Calculated properties

[r²SCAN] orthorhombic Cs₂SeS₂ in Cmc2₁, No. 36, V_{Se}⁰ defect, 40-atom cell: average outward breathing displacement of the defect's nearest neighbours = -0.607 angstrom, largest displacement magnitude among host-lattice atoms = 0.706 angstrom
[SevenNet-0 (machine-learned potential)] tetragonal Pt₃MnLa₂As₄ in P-4m2, No. 115, V_{As}⁰ defect (site 3 of 3), 30-atom cell, from the pure elements (remark: not the ground state): formation energy E_f = 1.07 eV
[r2SCAN+rVV10] orthorhombic NiIrFeNb in Pmmm, No. 47, Li_{Ni} defect, 1 in 8: density of states N(E) averaged over approximately E_F ± 0.4 eV = 0.486 states/eV per atom, spin polarization P close to the Fermi level = -37.06 %, net spin magnetic moment per cell = 13.85 μB, maximum site-projected spin moment = 2.473 μB
[HISS] rhombohedral Cu₂NiPd in R-3m, No. 166: computed E_gap = 0.00 eV
[sX-LDA] monoclinic Na₂CN₂ (100) in C2/m, No. 12, 7.1 Å film: computed smallest valence-to-conduction band gap at the same k-point = 2.929 eV
[PET-MAD-S 1.6 (machine-learned potential)] monoclinic Ga₆InAlAs₂Sb₆ in Cm, No. 8: V/N = 28.2 Å³ per atom
[HSE06] tetragonal Ga₂Au₂Y in I4/mmm, No. 139: density of states N(E) averaged over approximately E_F ± 0.4 eV = 0.396 states/eV per atom
[LDA] Zn₆Ir₃Mg₂, (100)-oriented film, about 9 Å thick (on the ordered crystal's own axes): density of states N(E) averaged over approximately E_F ± 0.2 eV = 0.458 states/eV per atom
[r²SCAN] tetragonal GaRh₂BaAs in I4mm, No. 107, Pb_{As} defect, 1 in 5: density of states N(E) averaged over approximately E_F ± 0.4 eV = 0.328 states/eV per atom
[PBEsol] KRuPb2O6 in P21/c: total magnetic moment per atom = 0.10 μ_B/atom
[r2SCAN+D3(BJ)] orthorhombic Ga₅P₂As₃ in Imm2, No. 44 (remark: doubtful: it includes the strain energy of another functional's geometry): formation enthalpy = -0.46 eV atom⁻¹
[HSE06] monoclinic Al₄Mo in Cm, No. 8, Cu_{Mo} defect (10-fold site), 1 in 6: substitutional energy = 1.85 eV
[HSE06] orthorhombic MnLuO₃ in Pnma, No. 62, Pb_{Mn} defect, 12.5% Pb: computed widest band gap in the vicinity of the Fermi level = 0.940 eV, computed gap between the highest occupied and lowest unoccupied levels = 0.940 eV, net spin magnetic moment per cell = 27 μB, maximum site-projected spin moment = 3.511 μB; vs expt.: undoped MnLuO3 (P63cm): band gap 1.1 eV (single crystal, onset of optical conductivity)
[HSE06] SnSb2Te4 in R-3m, Al substituting for Sb, 1 in 8: computed widest band gap in the vicinity of the Fermi level = 0.709 eV, computed gap between the highest occupied and lowest unoccupied levels = 0.709 eV
[r²SCAN] orthorhombic Au₄K₂AsPSe₈ in P222, No. 16: formation enthalpy = -0.41 eV atom⁻¹
[r2SCAN+SOC] perovskite CuRbF₃ (100) in I4/mcm, No. 140, 8.8 Å film (remark: doubtful: it includes the strain energy of another functional's geometry): surface formation energy = 0.40 J/m^2
[LDA] orthorhombic Al₂GaB₂N₅ (010) in Imm2, No. 44, 7.1 Å film: computed E_gap = 1.82 eV
[PBEsol] rhombohedral CaSr₂As₂O₈ in R-3m, No. 166: Debye temperature from elastic constants = 409.8 K
[HSE06] tetragonal AlTlPo₂ (101) in I4/mcm, No. 140, 8.1 Å film: computed smallest valence-to-conduction band gap at the same k-point = 1.579 eV
[rSCAN] trigonal Cd₂RaP₂ in P-3m1, No. 164, Ge_{P} defect, 1 in 12 (remark: doubtful: the moment doesn't fit the electron count, so bands are partly filled on this k-mesh): net spin magnetic moment per cell = 0.553 μB, maximum site-projected spin moment = 0.080 μB
[PBEsol] hexagonal Ir₃Ti₃SiGe₂ in P-62m, No. 189: formation enthalpy = -0.85 eV atom⁻¹
[BEEF-vdW] Zr2Nb3Fe in R-3m: computed E_gap = 0.00 eV
[PBEsol] trigonal GaYGe (11-20) in P3m1, No. 156, 6.2 Å film: E_vac − E_F = 4.20 eV
[SG4] monoclinic Sn₂Au₉Ca₃ in C2/m, No. 12, V_{Au}⁰ defect (next to 4 Au and 4 Sn), 28-atom cell: density of states N(E) averaged over approximately E_F ± 0.4 eV = 0.386 states/eV per atom
[r2SCAN+SOC] trigonal V₃Nb₂HfN₆ in P3m1, No. 156, Vac_{Hf}⁰ defect, 48-atom cell: density of states N(E) averaged over approximately E_F ± 0.4 eV = 0.356 states/eV per atom
[HSE06] hexagonal Ta₂CN in P-6m2, No. 187, C_{N}⁰ defect, 32-atom cell, from the pure elements (remark: doubtful: it includes the strain energy of another functional's geometry): formation energy E_f = 2.03 eV
[r²SCAN] monoclinic SnCd₃K₂P₄ (010) in Cm, No. 8, 8.6 Å film: surface formation energy = 0.51 J/m^2
[AM05] CaMgAl4 in F-43m, Y substituting for Ca, 1 in 8 (remark: doubtful: it includes the strain energy of another functional's geometry): substitutional energy = -0.70 eV
[PBEsol] monoclinic CaSrBa₄O₆ in C2/m, No. 12: modulus of rigidity (Hill average) = 42.42 GPa, Hill Young's modulus E_H = 108.4 GPa, maximum zone-centre vibrational frequency of the computational cell = 406.5 1/cm, isotropic Poisson ratio (VRH) = 0.278, longitudinal acoustic velocity (polycrystalline average) = 4.925 km/s, polycrystalline shear wave velocity = 2.731 km/s
[r²SCAN] NbZn3 in P-6m2: V/N = 15.4 Å³ per atom; vs expt.: NbZn3 (Pm-3m): volume 15.22 Å³/atom (diffraction)
[r²SCAN] triclinic GaRbBr₆ in P1, No. 1: formation enthalpy = -1.17 eV atom⁻¹
[r²SCAN] triclinic Hf₃Lu₄O₁₂ in P-1, No. 2, P_{O} defect (site 6 of 6), 1 in 24: net spin magnetic moment per cell = 1 μB, maximum site-projected spin moment = 0.471 μB